{"formula": "monoclinic Cd2HgS2Se", "sg": "Cm", "xc": "GGA-PBE", "me* [m_0]": 0.06}
{"formula": "In", "sg": "Im-3m", "xc": "revPBE", "remark": "doubtful: the k-mesh, or the interpolation on it, may be too coarse", "density of states within about 0.4 eV of the Fermi energy [states/eV per atom]": 0.562}
{"formula": "monoclinic InAl2N3", "sg": "Cm", "xc": "GGA-PBE", "calculated max. energy gap near EF [eV]": 1.819, "calculated HOMO-LUMO gap [eV]": 1.819}
{"formula": "Co2NiSi6", "sg": "P-3m1", "case": "Zn substituting for Si (next to 4 Co), 1 in 24", "xc": "r²SCAN+SOC", "density of states within about 0.4 eV of the Fermi energy [states/eV per atom]": 0.273}
{"formula": "rhombohedral InAuSb2", "sg": "R3m", "xc": "GGA-PBE", "density of states within about 0.4 eV of the Fermi energy [states/eV per atom]": 0.644}
{"formula": "cubic BaZrO3", "case": "N at the O position, 4.76% N", "xc": "GGA-PBEsol", "remark": "doubtful", "largest local spin magnetic moment μ_spin [Bohr magnetons]": 0.584}
{"formula": "rhombohedral InCu3O2(0001) surface", "sg": "R-3m", "case": "6.5 Å film", "xc": "GGA-PBE", "conduction band minimum below the vacuum level [eV]": 3.76}
{"formula": "LiBeAs", "sg": "P4/nmm", "case": "(100) surface, 7.5 Å film", "xc": "SCAN", "E_vac − E_VBM [eV]": 4.26}
{"formula": "hexagonal NbW2MoS8", "sg": "P-6m2", "case": "As at the S position (site 1 of 4), 1 in 24", "xc": "GFN1-xTB (tight binding)", "density of states within about 0.4 eV of the Fermi energy [states/eV per atom]": 0.352}
{"formula": "RbNaLi2O2", "sg": "Pmn21", "xc": "GGA-PBEsol", "formation energy [eV/atom]": -1.43}
{"formula": "tetragonal LuSi2NbO8", "sg": "I-4m2", "xc": "WC", "harmonic average of the effective mass of holes over crystal directions [m_0]": 2.810}
{"formula": "hexagonal Sc2OSSe(11-20) surface", "sg": "P63mc", "case": "5.3 Å film", "xc": "GGA-PBEsol", "average nearest-neighbor distance [Å]": 2.238, "vertical distance between the film's topmost and bottommost nuclei [Å]": 4.445, "separation of the closest pair of atoms [Å]": 1.852}
{"formula": "tetragonal LaC2", "sg": "I4/mmm", "case": "(110) surface, 8.4 Å film", "observed": "bulk LaC2 (tI6 (CaC2 type), I4/mmm): band gap = 0 eV (a metal, no gap)", "xc": "DFT-LDA", "calculated energy band gap [eV]": 0.00}
{"formula": "6R-TaS2", "sg": "R3m", "case": "two-dimensional (2D) nanosheet, 2 layers", "observed": "TaS2 (P63/mmc): work function = 5.6 eV", "xc": "r²SCAN", "remark": "doubtful", "work function [eV]": 6.04}
{"formula": "NaCdSb", "sg": "Pnma", "case": "(010) surface, 11.8 Å film", "xc": "GGA-PBEsol", "surface energy σ [J m⁻²]": 0.43}
{"formula": "3R-ZnIn2S4", "observed": "volume = 22.65 Å³/atom (diffraction)", "xc": "rev-vdW-DF2", "volume per atom [Å3/atom]": 23.1}
{"formula": "umangite (Cu3Se2)", "case": "(100) face, 9.4 Å film", "xc": "vdW-DF2", "remark": "doubtful: it includes the strain energy of another functional's geometry", "surface energy σ [J m⁻²]": 0.79}
{"formula": "GaSb(110) surface", "case": "4.3 Å film", "observed": "bulk GaSb (zincblende, F-43m): band gap = 0.75 eV (300 K, direct)", "xc": "WC", "calculated Eg (direct) [eV]": 1.269}
{"formula": "AlInGa6P4As4", "sg": "P1", "xc": "GFN1-xTB (tight binding)", "K0 [GPa]": 66}
{"formula": "monoclinic HfZr3C2Si2", "sg": "Pm", "xc": "r²SCAN", "density of states within about 0.4 eV of the Fermi energy [states/eV per atom]": 0.273}
{"formula": "GaP", "case": "(110)-oriented slab, about 12 Å thick, with As for the outermost P", "xc": "PW91", "conduction band minimum below the vacuum level [eV]": 3.84}
{"formula": "rhombohedral Li2TaNbO6", "sg": "R3", "case": "neutral Nb-on-Li antisite (site 2 of 2), 40-atom cell, from the pure elements", "xc": "SevenNet-l3i5 (machine-learned potential)", "E_f [eV]": 2.65}
{"formula": "stishovite (SiO2)", "sg": "P42/mnm", "case": "(100) face, 10.5 Å film", "observed": "SiO2 (amorphous, fused silica): mean surface energy = 0.3 J/m² (approximate, solid-vapour)", "xc": "BKS (force field)", "surface energy σ [J m⁻²]": 3.04}
{"formula": "wolframite InTaO4", "case": "neutral Ta self-interstitial, 24-atom cell, from the pure elements", "xc": "GGA-PBE", "E_f [eV]": 3.86}